Formula	Space group	System	Functional	Remark	Result	experimental value
defect chalcopyrite HgGa2Se4	I-4	-	PBE+D3(BJ)	-	calculated smallest direct gap 0.995 eV	smallest direct gap 1.95 eV (thiogallate, 300 K, optical)
SnSi₂O₆	No. 5	-	mBJ	-	calculated smallest direct gap 5.715 eV	-
ordered Sr₀.₅Ca₀.₅TaO₃	No. 121	-	WC	-	calculated band gap 0.00 eV	-
WMoS2Se2	P3m1	-	GLLB-SC	-	calculated smallest direct gap 1.733 eV	WMoS2Se2 (alloy, P63/mmc): optical gap 1.74 eV (nanostructure, UV-Vis absorbance)
Y₂AlBN₄	No. 8	at 2.5 GPa	DFT-PBE	-	mean electron mass 0.38 m_e	-
NbWCr₂N₂	No. 129	P4/nmm order with 0% unlike pairs	PET-OMat-S (machine-learned potential)	-	volume 11.0 Å³/atom	-
zinc oxide	-	two-dimensional structure, +3% biaxial strain in its plane	DFT-r2SCAN	-	electron affinity 3.56 eV	-
NaPF₄	No. 166	-	DFT-r2SCAN	-	energy of formation -2.11 eV/atom	-
technetium mononitride	No. 221	at 3 GPa	MACE-MPA-0 (machine-learned potential)	-	volume 10.9 Å³/atom	-
B₂S₂Te	No. 109	-	WC	-	calculated smallest direct gap 1.748 eV	-
MoReS₄	No. 51	+1.5% uniaxial strain along [010]	PBE+D3(BJ)	-	density of states within about 0.4 eV of the Fermi level 0.440 states/eV per atom; energy relative to the unstrained cell 1.618 meV/atom; uniaxial stress, positive in tension 1.934 GPa	-
BaSrHfZrO6	P2/m	at 8 GPa	DFT-PBE	-	mean electron mass 0.51 m_e	-
GeSi5N8	Pm	+2% biaxial strain in the (001) plane, other dimensions held	GFN1-xTB (tight binding)	-	calculated band gap 3.46 eV	-
Na6SnWO8	P2	+2.4% biaxial strain in the (001) plane	DFT-PBEsol	-	calculated band gap 2.49 eV	-
titanium disilicide	No. 139	-	WC	-	calculated band gap 0.00 eV	TiSi2 (Fddd): band gap 0 eV (a metal, no gap)
21R-silicon carbide	-	+1.6% biaxial strain in the (10-10) plane, other dimensions held	GFN1-xTB (tight binding)	-	mean electron mass 0.58 m_e	unstrained SiC (α, P63mc): electron mass 0.6 m_e (averaged effective mass)
CsBa₂PI₂	No. 187	+1.12% shear strain between [0001] and [11-20]	PBE+D3	without LO-TO splitting	top optical phonon 217 cm-1	-
Bi2AlFeO6	R3	-	DFT-PBE	-	volume 12.3 Å³/atom	-
ordered Sn₀.₂₅Ge₀.₇₅Te₀.₂₅Se₀.₇₅	No. 6	-	rVV10	-	lattice constant a 4.572 Å; lattice constant b 4.100 Å; lattice constant c 11.66 Å; density 5.326 g/cm³; mean distance to the nearest neighbour 2.667 Å; β of the conventional cell 90.84 °	-
dimanganese arsenide	No. 129	-	DFT (LDA)	-	net moment 0.00 μB/atom	-
HfSi5N8	I-4	-	GFN1-xTB (tight binding)	doubtful	hole mass (harmonic mean over directions) 3.468 m_e	-
InGaO2	P63/mmc	-	rev-vdW-DF2	-	density 6.945 g/cm³; mean distance to the nearest neighbour 2.080 Å; lattice constant a 3.013 Å; lattice constant c 13.17 Å; shortest distance from Ga to another atom 2.016 Å	-
In₃BP₄	No. 215	at 0.5 GPa	DFT-PBEsol	-	mean electron mass 0.27 m_e	-
MgVO3	Cmcm	-	r²SCAN+rVV10	-	largest spin moment on one atom 1.019 μB	-
InB3P4	P-43m	+0.8% uniaxial strain along [111]	DFT-PBE	-	lattice constant a 4.938 Å; density 3.739 g/cm³; mean distance to the nearest neighbour 2.107 Å; shortest distance from In to its first shell of neighbours 2.365 Å; longest distance from In to its first shell of neighbours 2.367 Å; mean transverse strain -0.157 %	-
Cs₆OBr₄	No. 167	-1.6% biaxial strain in the (0001) plane	DFT-PBE	-	lattice constant a 13.78 Å; lattice constant c 17.76 Å; density 3.864 g/cm³; mean distance to the nearest neighbour 3.177 Å; shortest distance from Cs to its first shell of neighbours 2.896 Å; longest distance from Cs to its first shell of neighbours 2.896 Å	-
Ga3AlP4	Pmm2	-3% uniaxial strain along [001]	HSE06@PBE	-	calculated band gap 1.95 eV	-
LiCu3	I4/mmm	-	DFT-PBE	-	volume 12.2 Å³/atom	-
NiCdGa₄Bi₄	No. 21	at 4.5 GPa	DFT-PBE	-	density of states within about 0.2 eV of the Fermi level 0.466 states/eV per atom	-
ordered Mg₀.₅Zn₀.₅Se	No. 156	P3m1 order with 12% unlike pairs	DFT-PBEsol	-	volume 24.8 Å³/atom	-
WZrSe₄	No. 187	-	optB88-vdW	-	calculated band gap 0.00 eV	-
TaRuIrCo	No. 47	+0.8% uniaxial strain along [100]	WC	-	density of states within about 0.2 eV of the Fermi level 0.882 states/eV per atom; mean Fermi velocity 3.838 10⁵ m/s	-